Computed values

Compound, Symmetry, Functional, Result, experiment
pyrite iron disulfide, Pa-3, HSE06+D3, C33 417 GPa; C44 129 GPa; C66 129 GPa, "C44 = 105.4 GPa (pyrite, single crystal, approximate, bending and torsion)"
YGa, Cmcm, revPBE, magnetization M 0.00 Bohr magnetons per atom, -
Ni2TiSn, Fm-3m, r2SCAN0, lattice constant a 6.023 Å, "a = 6.089 Å (AlCu2Mn type, powder)"
AlB2-type chromium diboride, -, HSE06+D3, orientation-averaged shear modulus G 230 GPa; E_iso 533 GPa; isotropic transverse contraction ratio 0.159; C11 686 GPa; C12 115 GPa; C13 93.6 GPa, "shear modulus = 175 GPa (single crystal, 300 K, rectangular parallelepiped resonance), Young's modulus = 540 GPa, Poisson's ratio = 0.206 (single crystal, 300 K, rectangular parallelepiped resonance), C11 = 583.7 GPa (single crystal, 300 K, rectangular parallelepiped resonance), C12 = 117.3 GPa (single crystal, 300 K, rectangular parallelepiped resonance), C13 = 119.7 GPa (single crystal, 300 K, rectangular parallelepiped resonance)"